Simulation summary

## ZnSO₂ [I-42d]
DFT-PBE results
magnetic moment: 0.00 Bohr magnetons per atom

## Pb₂ZnF₆ [R-3]
DFT (r2SCAN) results
atomic volume: 16.7 Å3/atom

## Na2LiCuTe2 [P-4m2]
DFT (r2SCAN) results
formation energy from the elements: -0.89 eV/atom

## AgSbI₄ [P2/m]
hybrid DFT (HSE06) results
theoretical minimum vertical gap between the valence and conduction bands: 1.94 eV

## Na2PdO2 [Immm]
r2SCAN+rVV10 results
density: 4.62 g cm⁻³
energy above the lowest-energy combination of other phases: -60 meV per atom
crystal binding energy relative to isolated atoms: 3.73 eV/atom
experiment: Na2PdO2 (orthorhombic): density = 4.6 g/cm³ (X-ray density, X-ray diffraction)

## CuHgSeCl [Pbam]
hybrid DFT (HSE06) results
theoretical Eg: 1.83 eV

## LiHo(CN₂)₂ [Pbcn]
r2SCAN+rVV10 results
atomic volume: 12.6 Å3/atom

## Ba2Ag2ZnO2Se2 [Cmce]
hybrid DFT (HSE06) results
theoretical minimum vertical gap between the valence and conduction bands: 2.06 eV

## NaYbO₂ [R-3m]
DFT (r2SCAN) results
formation energy from the elements: -2.82 eV/atom

## CsSbF₆ [P6₃mc]
DFT-PBE results
atomic volume: 38.0 Å3/atom
experiment: CsSbF6 (R-3): volume = 18.62 Å³/atom (diffraction)

## Cu₂Al₂Si [P-3m1]
DFT (r2SCAN) results
magnetic moment: 0.00 Bohr magnetons per atom

## beta-InSe
hybrid DFT (HSE06) results
theoretical Eg: 1.27 eV
experiment: band gap = 1.34 eV (single crystal, 17 K, optical absorption edge)